Calculated properties

crystal & symmetry & case & method & cell volume per atom [Å^3/atom] & expt. \\
\hline
Al2TeSBr2 & P-1 & - & optB88-vdW & 30.1 & - \\
Hf$_{2}$TaC$_{2}$N & I4mm & - & PBEsol & 11.5 & - \\
Ru$_{3}$Ga & Fm-3m & - & r2SCAN & 14.0 & - \\
anticotunnite dilithium oxide & - & (001) biaxial strain, ε = -2.4% & r²SCAN+D3(BJ)-ATM & 7.1 & unstrained Li2O (Fm-3m): volume = 8.26 Å³/atom (diffraction) \\